{"compound": "Mn2CoAl", "space_group": "F-43m", "system": "(110)-plane biaxial strain: -1.5%", "method": "N12", "remark": "doubtful", "volume [Å³ per atom]": 10.9}
{"compound": "Ba3Ag2P4", "space_group": "C2/m", "method": "PBEsol", "remark": "doubtful", "density of states within about 0.2 eV of the Fermi level [states/eV per atom]": 0.326}
{"compound": "C28H32CdO9", "space_group": "C2", "system": "pressure: 3 GPa", "method": "LDA", "remark": "doubtful", "hole mass (harmonic mean over directions) [m_e]": 5.426}
{"compound": "Ba2AuN", "space_group": "R3m", "method": "MS-B86bl", "volume [Å³ per atom]": 28.7}
{"compound": "Li2CdTe2", "space_group": "P21/m", "system": "at 0.5 GPa", "method": "PBEsol", "volume [Å³ per atom]": 25.4}
{"compound": "Li3Zn", "space_group": "Fm-3m", "method": "RPA@r²SCAN", "remark": "doubtful: it includes the strain energy of another functional's geometry", "formation energy [eV per atom]": -0.07}
{"compound": "PbCdTeSe", "space_group": "P4/mmm", "method": "PET-OMat-S (machine-learned potential)", "elastic constant C44 [GPa]": 14.99, "Poisson's ratio (Hill average)": 0.281, "longitudinal speed of sound in a polycrystal [km/s]": 3.100, "transverse speed of sound in a polycrystal [km/s]": 1.712, "elastic Debye temperature [K]": 182.8}
{"compound": "moganite (SiO2)", "system": "under uniaxial strain of -3% in the [100] direction", "method": "DD-r²SCANH", "calculated smallest direct gap [eV]": 10.58, "experiment": "unstrained SiO2 (P42/mnm): optical gap = 8.75 eV (single crystal, 290 K, optical absorption threshold)"}
{"compound": "Pb3Ge2O7", "space_group": "R-3c", "method": "PBEsol", "elastic constant C13 [GPa]": 26.09, "elastic constant C33 [GPa]": 103.6, "elastic constant C44 [GPa]": 15.15, "Poisson's ratio (Hill average)": 0.300, "longitudinal speed of sound in a polycrystal [km/s]": 2.290, "transverse speed of sound in a polycrystal [km/s]": 1.223}
{"compound": "LuHgSn2", "space_group": "P4/nmm", "system": "lattice fixed to that of LuGaSn2", "method": "r²SCAN+rVV10+SOC", "remark": "doubtful", "density of states within about 0.2 eV of the Fermi level [states/eV per atom]": 0.369}
{"compound": "Fr2AsOF5", "space_group": "I4mm", "system": "pressure: 6 GPa", "method": "r²SCAN+D3(BJ)", "electron effective mass [electron masses]": 0.69}
{"compound": "Ag2Te2Se", "space_group": "C2/m", "method": "PBEsol", "volume [Å³ per atom]": 25.1}
{"compound": "Mg2ScNi9", "space_group": "R-3m", "system": "(0001)-plane biaxial strain: +1%", "method": "PBEsol+DMFT", "largest lasting moment of a d shell in the paramagnet [μB]": 0.169, "largest instantaneous moment of a d shell [μB]": 1.000, "mass enhancement of the quasiparticles": 1.756}
{"compound": "Mo15Co", "space_group": "Pm-3m", "system": "-0.75% uniaxial strain along [111]", "method": "EAM (force field)", "energy relative to the unstrained cell [meV/atom]": 0.800, "uniaxial stress, positive in tension [GPa]": -2.228}
{"compound": "V2AgO6", "space_group": "P-1", "system": "at 4 GPa", "method": "r2SCAN", "largest spin moment on one atom [μB]": 0.094}
{"compound": "Pb2La2ZnW2O12", "space_group": "R-3", "method": "PBEsol", "volume [Å³ per atom]": 12.9}